Task: estimate the DFT-PBEsol result for In2Cd4AsPN8 [Pm, #6] (remark: doubtful: the gap is so narrow that the bands may be crossed or inverted).
Answer: calculated minimum direct band gap 0.100 eV

Q: What does DFT-HSE06 give for TaHfScO6 [P-31c, #163] (under biaxial strain of -1.5% in the (0001) plane)?
A: The calculated minimum direct band gap is 5.464 eV, the ΔE vs. the undeformed cell is 6.947 meV per atom and the mean in-plane stress σ∥ (positive = tensile) is -6.444 GPa.

Task: estimate the HSE06+D3(BJ) result for C12H12N2Te2 [P-1, #2] (uniaxial strain ∥ [001]: +1.5%).
Answer: calculated minimum direct band gap 2.139 eV and hole effective mass mh* harmonically averaged over directions 1.340 m0

Q: What does HSE06+D3 give for C11H8BrN3O [P-1, #2] (at p = 1 GPa)?
A: The calculated minimum direct band gap is 3.241 eV.

Task: estimate the DFT-HSE06 result for Li4SnSiS6 [P1] (+4.5% uniaxial strain along [100], other dimensions held).
Answer: calculated minimum direct band gap 3.500 eV, median energy of optical transitions 7.838 eV, ΔE vs. the undeformed cell 8.411 meV per atom and uniaxial normal stress (compression negative) 2.945 GPa

Q: What does DFT-HSE06 give for AlGaPAs [Pmm2, #25] (biaxially strained by +2.25% in the (100) plane, cell otherwise fixed)?
A: The calculated minimum direct band gap is 2.083 eV.

Q: What does GW (G0W0 from r2SCAN) give for C14H8Se2 [P21/c] (+2% biaxial strain in the (100) plane, other dimensions held)?
A: The calculated minimum direct band gap is 4.259 eV.

Task: estimate the DFT-HSE06 result for CdSnMg2S4 [C2/m, #12] (fixed Mg2SnCdSe4 cell).
Answer: calculated minimum direct band gap 2.472 eV

Q: What does rVV10 give for C2HCl5 [P21/c, #14]?
A: The calculated minimum direct band gap is 4.360 eV.

Task: estimate the MS-B86bl result for C3H4I2O2 [P21/c, #14] (at p = 1.5 GPa).
Answer: calculated minimum direct band gap 3.005 eV

Task: estimate the DFT-PBEsol result for KCO2H [Cmcm, #63] (under biaxial strain of +1% in the (100) plane).
Answer: calculated minimum direct band gap 4.148 eV

Q: What does HSE06+D3 give for C10H6Ga2F4N4 [C2/m]?
A: The calculated minimum direct band gap is 4.970 eV.

Task: estimate the rev-vdW-DF2 result for Hf2Sn3S4Se6 [P3m1] (-1.5% biaxial strain in the (0001) plane).
Answer: calculated minimum direct band gap 0.810 eV

Q: What does evGW0@r2SCAN give for CH4N2Se [Pmc21, #26] (fixed CH4N2S cell) (remark: doubtful: a control may not isolate what it is meant to, or may not be quite as described)?
A: The calculated minimum direct band gap is 5.512 eV.

Q: What does DFT-r2SCAN give for C4H4N8O2 [P21/c] (+2.4% uniaxial strain along [001], other dimensions held)?
A: The calculated minimum direct band gap is 2.621 eV.

Q: What does DFT-r2SCAN give for HfSr2Se4 [P21/m, #11]?
A: The calculated minimum direct band gap is 2.512 eV.

Task: estimate the MS2 result for Cs2HI [P4/mbm, #127].
Answer: calculated minimum direct band gap 3.476 eV

Task: estimate the DFT-r2SCAN result for AuSb3O6 [P2/m] (at 10 GPa).
Answer: calculated minimum direct band gap 0.805 eV

Task: estimate the rev-vdW-DF2 result for CdPbS2 [P3m1, #156].
Answer: calculated minimum direct band gap 1.813 eV

Task: estimate the DFT-HSE06 result for Sc2InGaO6 [R3] (+1.5% uniaxial strain along [11-20], other dimensions held).
Answer: calculated minimum direct band gap 4.758 eV

Task: estimate the DFT-r2SCAN result for orthorhombic Bi2Se3 [Pnma] (-0.75% biaxial strain in the (001) plane).
Answer: calculated minimum direct band gap 1.304 eV
In experiments on unstrained Bi2Se3 (tetradymite, R-3m), the band gap is 0.27 eV (298 K).

Q: What does evGW@r2SCAN give for SnZr2SrBa2O9 [P-3m1, #164]?
A: The calculated minimum direct band gap is 6.510 eV.

Task: estimate the DD-r2SCANH result for C14H14Cl2N2O4Pt [C2/c, #15] (at p = 6 GPa).
Answer: calculated minimum direct band gap 4.611 eV

Q: What does DFT-HSE06 give for CsTaF6 [R-3m] (on the lattice of RbTaF6)?
A: The calculated minimum direct band gap is 8.585 eV and the median energy of optical transitions is 14.92 eV.

Q: What does MS2 give for SrCd2As2 [P-3m1]?
A: The calculated minimum direct band gap is 0.417 eV.

Q: What does DFT-HSE06 give for post-perovskite magnesium metagermanate [Cmcm, #63] (biaxially strained by +1% in the (001) plane, cell otherwise fixed)?
A: The calculated minimum direct band gap is 4.506 eV.
Measurements on unstrained MgGeO3 (Pbca) find an optical gap of 5.68 eV (polycrystal, 295 K, diffuse reflectance).

Q: What does evGW0@r2SCAN give for AlZn3ScO6 [R3m, #160] (at p = 1.5 GPa)?
A: The calculated minimum direct band gap is 4.509 eV.

Q: What does DFT-PBEsol give for Al2Ag2SeS3 [C2/m, #12]?
A: The calculated minimum direct band gap is 2.682 eV.

Task: estimate the r2SCAN+D3(BJ) result for C12Cl8N4S2 [C2/m].
Answer: calculated minimum direct band gap 0.198 eV

Q: What does r2SCAN+D3(BJ) give for C6H2B2Cl2O4 [P-1] (at 1 GPa)?
A: The calculated minimum direct band gap is 3.728 eV.

Task: estimate the DFT-HSE06 result for ScLuCs2Te4 [R-3m, #166].
Answer: calculated minimum direct band gap 2.354 eV, Hill-averaged shear modulus GH 18.03 GPa, polycrystalline Young's modulus (Hill) 45.03 GPa, single-crystal elastic constant C11 53.83 GPa, single-crystal elastic constant C12 15.39 GPa and single-crystal elastic constant C13 18.01 GPa

Q: What does GAM give for Ge7Se6Te [C2/m, #12] (at p = 1.5 GPa)?
A: The calculated minimum direct band gap is 0.438 eV.